W2MoVS8 (Pmm2), -0.75% biaxial strain in the (010) plane
functional: GFN1-xTB (tight binding)
volume: 16.5 Å³/atom

rhombohedral InNO3 (No. 160)
functional: PBEsol
bulk modulus: 17 GPa

orthorhombic SnSiO4 (No. 65), +1% uniaxial strain along [100]
functional: PBE
calculated smallest direct gap: 1.705 eV

ZnCd5Te6 (P31m), +2% biaxial strain in the (0001) plane
functional: SCAN
calculated smallest direct gap: 0.945 eV

trigonal HgCd2Mg2Se5 (No. 156)
functional: PET-MAD-S 1.6 (machine-learned potential)
bulk modulus: 48 GPa

8H-ZnS
functional: MACE-MPA-0+D3(BJ) (machine-learned potential)
volume: 19.5 Å³/atom
measured: volume 19.71 Å³/atom (8-layer polytype, diffraction)

orthorhombic PbMnO4 (No. 65)
functional: PBE
lowest optical phonon at the zone centre (negative if imaginary): -59.31 cm⁻¹

cubic Ga4CdMgO8 (No. 216), +1% biaxial strain in the (001) plane
functional: GFN1-xTB (tight binding)
energy relative to the unstrained cell: 0.569 meV/atom
mean in-plane stress, positive in tension: 0.809 GPa

monoclinic PbGeCO6 (No. 3), at 5 GPa
functional: PBE
lattice constant a: 4.662 Å
lattice constant b: 5.587 Å
lattice constant c: 5.053 Å
density: 5.403 g/cm³
mean distance to the nearest neighbour: 1.585 Å
shortest distance from C to its first shell of neighbours: 1.386 Å

orthorhombic Co2Mo2TiSi3 (No. 63), at 6 GPa
functional: PBE
lattice constant a: 3.483 Å
lattice constant b: 9.858 Å
lattice constant c: 12.06 Å
density: 7.089 g/cm³
mean distance to the nearest neighbour: 2.328 Å
shortest distance from Mo to its first shell of neighbours: 2.535 Å

cubic Sc4CN3 (No. 221)
functional: PBEsol
volume: 11.5 Å³/atom

cubic SnSi7 (No. 215), -0.5% biaxial strain in the (001) plane
functional: LDA
energy relative to the unstrained cell: 0.502 meV/atom
mean in-plane stress, positive in tension: -0.759 GPa

orthorhombic CrCu2Sr2O5 (No. 71)
functional: r²SCAN
largest spin moment on one atom: 3.420 μB

cubic Cu2O (No. 224), +3% uniaxial strain along [111]
functional: PBE
energy relative to the unstrained cell: -0.117 meV/atom
uniaxial stress, positive in tension: -0.011 GPa

cubic Al3YN4 (No. 215), at 4 GPa
functional: revPBE
calculated band gap: 2.60 eV

CoCu2Ni (Cmmm), on the lattice of CoPt2Ni
functional: PBE
calculated band gap: 0.00 eV

Au2CuClBr2 (P3m1)
functional: PBE+D3(BJ)
formation energy: 0.00 eV/atom

monoclinic SrC2N2Se2 (No. 15), -2.4% uniaxial strain along [001]
functional: MS2
calculated smallest direct gap: 3.620 eV

orthorhombic Sn4SSe2Te (No. 47)
functional: SevenNet-0 (machine-learned potential)
volume: 28.3 Å³/atom

monoclinic WTa (No. 10), +1% uniaxial strain along [100]
functional: PBEsol
density of states within about 0.2 eV of the Fermi level: 0.736 states/eV per atom
energy relative to the unstrained cell: 0.966 meV/atom
uniaxial stress, positive in tension: 1.953 GPa

orthorhombic Fe6CoMn (No. 25), at 4 GPa
functional: CHGNet 0.3.0 (machine-learned potential)
volume: 10.1 Å³/atom

monoclinic Pb6S3SeTe2 (No. 12), +1% biaxial strain in the (100) plane, other dimensions held
functional: PBE
energy relative to the unstrained cell: 2.007 meV/atom
mean in-plane stress, positive in tension: 1.040 GPa

rhombohedral Sc2Sb2SeTe5 (No. 160)
functional: SevenNet-0+D3(BJ) (machine-learned potential)
shear modulus (Hill average): 13.38 GPa
Young's modulus (Hill average): 36.28 GPa
elastic constant C11: 64.37 GPa
elastic constant C12: 26.87 GPa
elastic constant C13: 32.73 GPa
elastic constant C33: 65.08 GPa

GaAl2 (I4/mmm), -1.6% uniaxial strain along [100]
functional: PBEsol
remark: doubtful: the k-mesh, or the interpolation on it, may be too coarse
lattice constant c: 11.73 Å
density: 4.145 g/cm³
mean distance to the nearest neighbour: 2.827 Å
shortest distance from Ga to its first shell of neighbours: 2.846 Å
longest distance from Ga to its first shell of neighbours: 2.935 Å
mean transverse strain: 0.488 %